DFT results

Q: What does r²SCAN give for Ba5Bi4 in Cmce?
A: The volume is 44 Å³/atom.

Q: What does r²SCAN give for Co2RuNiCu3 in Fmm2 (I4mm order with 0% unlike pairs) (remark: doubtful)?
A: The volume is 12 Å³/atom.

Task: estimate the PET-MAD-S 1.6 (machine-learned potential) result for Pb5S7Sn2 in C2/m (under 2 GPa).
Answer: volume 25 Å³/atom

Task: estimate the GGA-PBEsol result for Cr3Mo4Nb2 in P-3m1.
Answer: volume 14 Å³/atom

Q: What does HSE give for CdCu3GaMg in P63mc?
A: The volume is 15 Å³/atom.

Task: estimate the PET-OMAD-S (machine-learned potential) result for B4Mo3V in Cmc21 (Cmc21-ordered, unlike-pair fraction 50%).
Answer: volume 10 Å³/atom

Q: What does GGA-PBEsol give for HfInZr2 in P4/mmm?
A: The volume is 21 Å³/atom.

Task: estimate the PET-MAD-S 1.6 (machine-learned potential) result for In4NP2As in P3m1.
Answer: volume 24 Å³/atom

Task: estimate the r²SCAN result for MnV15 in Cmmm.
Answer: volume 13 Å³/atom

Task: estimate the GGA-PBEsol result for Hf3O12RuSr4 in P4/mmm (remark: doubtful).
Answer: volume 13 Å³/atom

Task: estimate the r²SCAN+D3(BJ) result for C2I4O2Pt2 in C2/c ((010) plane strained biaxially by -1.6%).
Answer: volume 29 Å³/atom

Task: estimate the PET-OMAD-S (machine-learned potential) result for Cd2Hg2ZnSe5 in I-4m2.
Answer: volume 27 Å³/atom

Q: What does SevenNet-l3i5 (machine-learned potential) give for F3GaV in Pm-3m?
A: The volume is 15 Å³/atom.

Q: What does GGA-PBEsol give for SrCaMoO5 in P1?
A: The volume is 16 Å³/atom.

Task: estimate the PET-OMat-S (machine-learned potential) result for AsCu3S3Se in Aem2.
Answer: volume 19 Å³/atom

Q: What does GGA-PBEsol give for ordered Ba0.25Sr0.5Ca0.25MgCoGe2 in I4/mmm?
A: The volume is 20 Å³/atom.

Q: What does mBEEF give for LiZrPdTl in P-43m?
A: The volume is 18 Å³/atom.

Q: What does MACE-MPA-0 (machine-learned potential) give for ordered Ba0.25Sr0.75O in Pm-3m?
A: The volume is 19 Å³/atom.

Q: What does DFT-LDA give for Br3CsCu2 in Cmcm?
A: The volume is 26 Å³/atom.
Measurements on it find a volume of 29.52 Å³/atom (diffraction).

Q: What does r²SCAN give for AlNOZn in Pmc21?
A: The volume is 11 Å³/atom.

Task: estimate the rev-vdW-DF2 result for Cl6IP in P-421m.
Answer: volume 31 Å³/atom

Task: estimate the MACE-MPA-0 (machine-learned potential) result for AlCoNa2O4 in P2/m.
Answer: volume 10 Å³/atom

Q: What does GGA-PBEsol give for orthorhombic CaZrO3 in Pnma?
A: The volume is 13 Å³/atom.
In the lab, it shows a volume of 12.87 Å³/atom (diffraction).

Q: What does PET-OMat-S (machine-learned potential) give for germanium(IV) selenide (GeSe2) in I-42d ((001) plane strained biaxially by +2.4%)?
A: The volume is 31 Å³/atom.

Task: estimate the r²SCAN+rVV10 result for ordered MoPtSe2.5Te1.5 in P3m1.
Answer: volume 23 Å³/atom

Task: estimate the rVV10 result for C4H6O2S2 in P-1.
Answer: volume 10 Å³/atom
Experimentally, C4H6O2S2 (P-1) has a volume of 10.92 Å³/atom (153 K, diffraction).

Task: estimate the TPSS result for ordered GaSi0.5Ge0.5O3 in P31m (under 12 GPa).
Answer: volume 11 Å³/atom

Task: estimate the BEEF-vdW result for Sc3In3TiSe8 in R-3m.
Answer: volume 27 Å³/atom

Task: estimate the HSE result for PbTe2Zn in P3m1.
Answer: volume 37 Å³/atom

Task: estimate the MACE-MPA-0 (machine-learned potential) result for BrCl4Cs2IRh in I4mm (remark: doubtful: it relaxed to a cell whose proportions differ from the given one's by over 8%).
Answer: volume 36 Å³/atom

Q: What does PET-OMAD-S+D3(BJ) (machine-learned potential) give for C12H4Br4O2 in P21/c (under 2 GPa)?
A: The volume is 12 Å³/atom.
Measurements on C12H4Br4O2 (P21/c) at ambient pressure find a volume of 14.55 Å³/atom (100 K, diffraction).

Q: What does optB88-vdW give for IrMgRuSn in F-43m?
A: The volume is 16 Å³/atom.